Computed values

Q: What does PBEsol give for the (001) surface plane of PdSe₂ (palladium diselenide) (space group Pa-3) (film thickness 12.5 Å)?
A: The work function is 5.00 eV.
As measured, PdSe2 (puckered pentagonal layered, Pbca) has a work function of 4.88 eV (film, 20 layers, Kelvin probe force microscopy).

Task: estimate the revPBE result for the (10-10) surface plane of NiAs-type chromium monotelluride (film thickness 3.5 Å).
Answer: work function 4.32 eV

Q: What does vdW-DF-C09 give for the (100) surface plane of SnNiAg₂ (space group Pmn2₁) (film thickness 4.6 Å)?
A: The work function is 4.39 eV.

Task: estimate the optB86b-vdW result for a (100) film of TiSi (about 7 Å thick, with Hf for the outermost Ti).
Answer: work function 3.83 eV